First-principles data

Ga2AlPAs2 in P3m1, No. 156, P = 4 GPa; PBEsol on HSE06 bands+SOC; mean mobility of electrons over crystal directions at room temperature 324.8 cm2/V·s; μe in the basal plane at room temperature 336.7 cm2/V·s; mobility of electrons parallel to the c axis at room temperature 300.9 cm2/V·s; Tr(μh)/3 at room temperature 574.6 cm2/V·s; in-plane (ab) hole mobility at room temperature 783.9 cm2/V·s; out-of-plane (c-axis) hole mobility at room temperature 156.0 cm2/V·s
ordered Cs0.5K0.5ZnP in P-3m1, No. 164; PBEsol on HSE06 bands+SOC; mean mobility of electrons over crystal directions at room temperature 84.19 cm2/V·s; μe in the basal plane at room temperature 101.6 cm2/V·s; mobility of electrons parallel to the c axis at room temperature 49.37 cm2/V·s; Tr(μh)/3 at room temperature 48.64 cm2/V·s; in-plane (ab) hole mobility at room temperature 71.14 cm2/V·s; out-of-plane (c-axis) hole mobility at room temperature 3.651 cm2/V·s
ordered YSc0.5In0.5N2 in P4mm, No. 99, (001) plane strained biaxially by +1%; PBEsol on HSE06 bands+SOC (remark: doubtful); mean mobility of electrons over crystal directions at room temperature 114.2 cm2/V·s; average in-plane electron mobility at room temperature (strain plane) 170.7 cm2/V·s; out-of-plane component of the electron mobility μn under in-plane strain (300 K) 1.192 cm2/V·s; Tr(μh)/3 at room temperature 78.51 cm2/V·s; μh (strain-plane average, 300 K) 104.1 cm2/V·s; hole mobility perpendicular to the strained plane at room temperature 27.26 cm2/V·s
AlBN2 in Pmn21, No. 31, (100) plane strained biaxially by +2%; PBEsol on HSE06 bands+SOC; mean mobility of electrons over crystal directions at room temperature 223.1 cm2/V·s; average in-plane electron mobility at room temperature (strain plane) 232.1 cm2/V·s; out-of-plane component of the electron mobility μn under in-plane strain (300 K) 205.1 cm2/V·s; Tr(μh)/3 at room temperature 66.65 cm2/V·s; μh (strain-plane average, 300 K) 23.87 cm2/V·s; hole mobility perpendicular to the strained plane at room temperature 152.2 cm2/V·s
BaP3 in C2/m, No. 12, (100) plane strained biaxially by +3%; PBEsol on HSE06 bands+SOC; mean mobility of electrons over crystal directions at room temperature 69.65 cm2/V·s; average in-plane electron mobility at room temperature (strain plane) 80.24 cm2/V·s; out-of-plane component of the electron mobility μn under in-plane strain (300 K) 48.48 cm2/V·s; Tr(μh)/3 at room temperature 39.62 cm2/V·s; μh (strain-plane average, 300 K) 42.76 cm2/V·s; hole mobility perpendicular to the strained plane at room temperature 33.32 cm2/V·s
cubic antiperovskite Mg3NSb; PBEsol on HSE06 bands+SOC; mean mobility of electrons over crystal directions at room temperature 425.4 cm2/V·s; Tr(μh)/3 at room temperature 226.7 cm2/V·s
LiYRhP in F-43m, No. 216; PBEsol on HSE06 bands+SOC (remark: doubtful); mean mobility of electrons over crystal directions at room temperature 57.65 cm2/V·s
Al4P2AsSb in Amm2, +0.75% biaxial strain in the (001) plane; PBEsol on HSE06 bands+SOC; mean mobility of electrons over crystal directions at room temperature 670.9 cm2/V·s; average in-plane electron mobility at room temperature (strain plane) 540.4 cm2/V·s; out-of-plane component of the electron mobility μn under in-plane strain (300 K) 931.9 cm2/V·s; Tr(μh)/3 at room temperature 328.7 cm2/V·s; μh (strain-plane average, 300 K) 394.1 cm2/V·s; hole mobility perpendicular to the strained plane at room temperature 197.9 cm2/V·s
ordered In0.5Ga0.5P0.5As0.5 in Pmm2, No. 25; PBEsol on HSE06 bands+SOC; mean mobility of electrons over crystal directions at room temperature 4317 cm2/V·s; μe along the stress axis at room temperature 4569 cm2/V·s; average electron mobility perpendicular to the stress at room temperature 4192 cm2/V·s; Tr(μh)/3 at room temperature 401.8 cm2/V·s; hole mobility parallel to the applied stress at room temperature 280.6 cm2/V·s; mean transverse hole mobility μh (⊥ loading axis, T = 300 K) 462.3 cm2/V·s
ordered Sc0.25Ga0.25Al0.5N in Pm, No. 6, (100) plane strained biaxially by -1%; PBEsol on HSE06 bands+SOC; mean mobility of electrons over crystal directions at room temperature 592.8 cm2/V·s; average in-plane electron mobility at room temperature (strain plane) 719.6 cm2/V·s; out-of-plane component of the electron mobility μn under in-plane strain (300 K) 339.1 cm2/V·s
wurtzite magnesium selenide; PBEsol on HSE06 bands+SOC; mean mobility of electrons over crystal directions at room temperature 295.1 cm2/V·s; μe in the basal plane at room temperature 304.9 cm2/V·s; mobility of electrons parallel to the c axis at room temperature 275.6 cm2/V·s; μe along the stress axis at room temperature 304.9 cm2/V·s; average electron mobility perpendicular to the stress at room temperature 290.2 cm2/V·s; Tr(μh)/3 at room temperature 17.78 cm2/V·s
BaSrAuP in F-43m; PBEsol on HSE06 bands+SOC; mean mobility of electrons over crystal directions at room temperature 385.7 cm2/V·s; Tr(μh)/3 at room temperature 130.3 cm2/V·s
ordered Mg0.5Zn0.5Se in P-4m2, No. 115; PBEsol on HSE06 bands+SOC; mean mobility of electrons over crystal directions at room temperature 440.9 cm2/V·s; μe in the basal plane at room temperature 441.7 cm2/V·s; mobility of electrons parallel to the c axis at room temperature 439.3 cm2/V·s; average in-plane electron mobility at room temperature (strain plane) 441.7 cm2/V·s; out-of-plane component of the electron mobility μn under in-plane strain (300 K) 439.3 cm2/V·s; Tr(μh)/3 at room temperature 30.24 cm2/V·s
CdAlSbTe in R3m, No. 160; PBEsol on HSE06 bands+SOC; mean mobility of electrons over crystal directions at room temperature 2233 cm2/V·s; μe in the basal plane at room temperature 2341 cm2/V·s; mobility of electrons parallel to the c axis at room temperature 2018 cm2/V·s; Tr(μh)/3 at room temperature 292.1 cm2/V·s; in-plane (ab) hole mobility at room temperature 372.4 cm2/V·s; out-of-plane (c-axis) hole mobility at room temperature 131.3 cm2/V·s
MgZn3S4 in P-43m, -4.5% biaxial strain in the (001) plane; PBEsol on HSE06 bands+SOC; mean mobility of electrons over crystal directions at room temperature 390.9 cm2/V·s; average in-plane electron mobility at room temperature (strain plane) 384.9 cm2/V·s; out-of-plane component of the electron mobility μn under in-plane strain (300 K) 403.1 cm2/V·s; Tr(μh)/3 at room temperature 46.87 cm2/V·s; μh (strain-plane average, 300 K) 49.06 cm2/V·s; hole mobility perpendicular to the strained plane at room temperature 42.48 cm2/V·s
α-silver gallium oxide in R-3m, No. 166; PBEsol on HSE06 bands+SOC; mean mobility of electrons over crystal directions at room temperature 253.8 cm2/V·s; μe in the basal plane at room temperature 196.1 cm2/V·s; mobility of electrons parallel to the c axis at room temperature 369.4 cm2/V·s; average in-plane electron mobility at room temperature (strain plane) 196.1 cm2/V·s; out-of-plane component of the electron mobility μn under in-plane strain (300 K) 369.4 cm2/V·s; Tr(μh)/3 at room temperature 27.05 cm2/V·s
BeH2 (beryllium hydride) in I-42d, No. 122, -2.4% [100] uniaxial strain; PBEsol on HSE06 bands+SOC; mean mobility of electrons over crystal directions at room temperature 204.5 cm2/V·s; μe along the stress axis at room temperature 182.4 cm2/V·s; average electron mobility perpendicular to the stress at room temperature 215.6 cm2/V·s; Tr(μh)/3 at room temperature 64.31 cm2/V·s; hole mobility parallel to the applied stress at room temperature 59.01 cm2/V·s; mean transverse hole mobility μh (⊥ loading axis, T = 300 K) 66.96 cm2/V·s
GaAlN2 in P4/mmm, at 12 GPa; PBEsol on HSE06 bands+SOC; mean mobility of electrons over crystal directions at room temperature 1145 cm2/V·s; μe in the basal plane at room temperature 1039 cm2/V·s; mobility of electrons parallel to the c axis at room temperature 1357 cm2/V·s; Tr(μh)/3 at room temperature 93.31 cm2/V·s; in-plane (ab) hole mobility at room temperature 56.10 cm2/V·s; out-of-plane (c-axis) hole mobility at room temperature 167.7 cm2/V·s [experiment: Al0.5Ga0.5N (alloy, P63mc): electron mobility = 33.6 cm²/(V s) (film, doped, 1.4e+18 carriers per cm³, 295 K, Hall mobility, van der Pauw Hall effect), electron mobility = 74 cm²/(V s) (film, 4.4e+18 carriers per cm³, n-type, Si-In co-doped); Al0.5Ga0.5N (alloy, wurtzite, P63mc): hole mobility = 2.7 cm²/(V s) (film, 2.2e+17 carriers per cm³, p-type, Mg-doped, on AlN/sapphire template)]
Sc2Se2Te in Immm, No. 71, (100) plane strained biaxially by +0.5%; PBEsol on HSE06 bands+SOC; mean mobility of electrons over crystal directions at room temperature 55.26 cm2/V·s; average in-plane electron mobility at room temperature (strain plane) 62.17 cm2/V·s; out-of-plane component of the electron mobility μn under in-plane strain (300 K) 41.45 cm2/V·s; Tr(μh)/3 at room temperature 198.2 cm2/V·s; μh (strain-plane average, 300 K) 141.6 cm2/V·s; hole mobility perpendicular to the strained plane at room temperature 311.4 cm2/V·s
B2NP in I-42d, No. 122, (001) plane strained biaxially by -2.4%; PBEsol on HSE06 bands+SOC; mean mobility of electrons over crystal directions at room temperature 983.2 cm2/V·s; out-of-plane component of the electron mobility μn under in-plane strain (300 K) 1410 cm2/V·s; Tr(μh)/3 at room temperature 286.6 cm2/V·s; μh (strain-plane average, 300 K) 258.6 cm2/V·s
ordered Sn0.25Si0.25Ge0.5 in P-4m2, No. 115; PBEsol on HSE06 bands+SOC; mean mobility of electrons over crystal directions at room temperature 3219 cm2/V·s; μe in the basal plane at room temperature 2923 cm2/V·s; mobility of electrons parallel to the c axis at room temperature 3812 cm2/V·s; Tr(μh)/3 at room temperature 3188 cm2/V·s; in-plane (ab) hole mobility at room temperature 3412 cm2/V·s
2H-SnS2 in P-3m1, -0.8% uniaxial strain along [11-20]; PBEsol on HSE06 bands+SOC; mean mobility of electrons over crystal directions at room temperature 60.34 cm2/V·s; μe along the stress axis at room temperature 57.40 cm2/V·s; average electron mobility perpendicular to the stress at room temperature 61.81 cm2/V·s [experiment: SnS2 (P-3m1): electron mobility = 46 cm²/(V s) (single crystal, 298 K, n-type, vapor transport, annealed 500 C in <1 atm sulfur)]
MgZnO2 in Cmmm, +1% biaxial strain in the (001) plane; PBEsol on HSE06 bands+SOC; mean mobility of electrons over crystal directions at room temperature 273.2 cm2/V·s; average in-plane electron mobility at room temperature (strain plane) 265.9 cm2/V·s; out-of-plane component of the electron mobility μn under in-plane strain (300 K) 287.8 cm2/V·s
2H-WSe2 in P63/mmc; PBEsol on HSE06 bands+SOC (remark: doubtful); mean mobility of electrons over crystal directions at room temperature 204.9 cm2/V·s; μe in the basal plane at room temperature 202.1 cm2/V·s; μe along the stress axis at room temperature 202.1 cm2/V·s; average electron mobility perpendicular to the stress at room temperature 206.3 cm2/V·s [experiment: electron mobility = 100 cm²/(V s), electron mobility = 100 cm²/(V s) (layered dichalcogenide, in the basal plane, approximate)]
ordered In0.5Ga0.5N in R3m, No. 160, P = 16 GPa; PBEsol on HSE06 bands+SOC; mean mobility of electrons over crystal directions at room temperature 1870 cm2/V·s; μe in the basal plane at room temperature 1696 cm2/V·s; mobility of electrons parallel to the c axis at room temperature 2219 cm2/V·s; Tr(μh)/3 at room temperature 85.20 cm2/V·s; in-plane (ab) hole mobility at room temperature 109.3 cm2/V·s; out-of-plane (c-axis) hole mobility at room temperature 36.96 cm2/V·s
BeTe in F-43m; PBEsol on HSE06 bands+SOC; mean mobility of electrons over crystal directions at room temperature 376.6 cm2/V·s; average in-plane electron mobility at room temperature (strain plane) 376.6 cm2/V·s; out-of-plane component of the electron mobility μn under in-plane strain (300 K) 376.6 cm2/V·s; Tr(μh)/3 at room temperature 503.1 cm2/V·s; μh (strain-plane average, 300 K) 503.1 cm2/V·s; hole mobility perpendicular to the strained plane at room temperature 503.1 cm2/V·s [experiment: hole mobility = 20 cm²/(V s) (zincblende, 298 K)]
SnSi5 in P3m1; PBEsol on HSE06 bands+SOC (remark: doubtful); mean mobility of electrons over crystal directions at room temperature 756.7 cm2/V·s; μe in the basal plane at room temperature 819.6 cm2/V·s; mobility of electrons parallel to the c axis at room temperature 630.8 cm2/V·s; average in-plane electron mobility at room temperature (strain plane) 819.6 cm2/V·s; out-of-plane component of the electron mobility μn under in-plane strain (300 K) 630.8 cm2/V·s; Tr(μh)/3 at room temperature 1904 cm2/V·s
Sr2OTe in P4/nmm, No. 129; PBEsol on HSE06 bands+SOC; mean mobility of electrons over crystal directions at room temperature 60.09 cm2/V·s; μe in the basal plane at room temperature 74.91 cm2/V·s; mobility of electrons parallel to the c axis at room temperature 30.44 cm2/V·s
InAlP2 in P3m1, -1.5% uniaxial strain along [0001]; PBEsol on HSE06 bands+SOC; mean mobility of electrons over crystal directions at room temperature 114.2 cm2/V·s; μe along the stress axis at room temperature 81.95 cm2/V·s; average electron mobility perpendicular to the stress at room temperature 130.3 cm2/V·s; Tr(μh)/3 at room temperature 145.6 cm2/V·s; hole mobility parallel to the applied stress at room temperature 83.06 cm2/V·s; mean transverse hole mobility μh (⊥ loading axis, T = 300 K) 176.9 cm2/V·s [experiment: Al0.5In0.5P (alloy, F-43m): electron mobility = 400 cm²/(V s) (1e+17 carriers per cm³, 300 K, n-type, Se-doped)]
zinc-blende SiGe in F-43m, -0.5% uniaxial strain along [110]; PBEsol on HSE06 bands+SOC; mean mobility of electrons over crystal directions at room temperature 998.6 cm2/V·s; μe along the stress axis at room temperature 833.9 cm2/V·s; average electron mobility perpendicular to the stress at room temperature 1081 cm2/V·s; Tr(μh)/3 at room temperature 1915 cm2/V·s; hole mobility parallel to the applied stress at room temperature 3142 cm2/V·s; mean transverse hole mobility μh (⊥ loading axis, T = 300 K) 1302 cm2/V·s
ordered In0.25Al0.75N in Pm, No. 6; PBEsol on HSE06 bands+SOC; mean mobility of electrons over crystal directions at room temperature 659.5 cm2/V·s; average in-plane electron mobility at room temperature (strain plane) 635.3 cm2/V·s; out-of-plane component of the electron mobility μn under in-plane strain (300 K) 708.0 cm2/V·s; Tr(μh)/3 at room temperature 44.71 cm2/V·s; μh (strain-plane average, 300 K) 15.87 cm2/V·s; hole mobility perpendicular to the strained plane at room temperature 102.4 cm2/V·s
rhombohedral aluminium carbide, (10-10) plane strained biaxially by -3%; PBEsol on HSE06 bands+SOC; mean mobility of electrons over crystal directions at room temperature 158.9 cm2/V·s; average in-plane electron mobility at room temperature (strain plane) 95.56 cm2/V·s; out-of-plane component of the electron mobility μn under in-plane strain (300 K) 285.7 cm2/V·s; Tr(μh)/3 at room temperature 57.95 cm2/V·s; μh (strain-plane average, 300 K) 79.97 cm2/V·s; hole mobility perpendicular to the strained plane at room temperature 13.90 cm2/V·s